{"formula": "RhSn₂", "sg": "Cmce, No. 64", "case": "+1% uniaxial strain parallel to [100]", "xc": "OFR2", "calculated bandgap [eV]": 0.00, "observed": "unstrained RhSn2 (C16, I4/mcm): band gap = 0 eV (a metal, no gap)"}
{"formula": "α-Mg₂C₃", "case": "(001)-plane biaxial strain: -2%", "xc": "DFT-HSE06", "lattice constant a [angstrom]": 5.160, "lattice parameter b [angstrom]": 6.267, "cell length c [angstrom]": 3.784, "volumetric mass density [g/cm³]": 2.297, "avg. NN distance rNN [angstrom]": 1.655, "distance from magnesium to the closest atom in its first coordination shell [angstrom]": 2.165, "observed": "Mg2C3 (Pnnm): a = 5.279 Å (powder X-ray diffraction, on the paper's own axes); unstrained Mg2C3 (Pnnm): density = 2.204 g/cm³ (X-ray)"}
{"formula": "C4H6N6O3", "sg": "C2/c", "xc": "r²SCAN+rVV10", "formation enthalpy [eV/atom]": -0.11}
{"formula": "Cu₃In₄Sn", "sg": "P4mm, No. 99", "xc": "rev-vdW-DF2", "remark": "doubtful", "electronic density of states near the Fermi level (within about 0.2 eV) [states/eV per atom]": 0.349}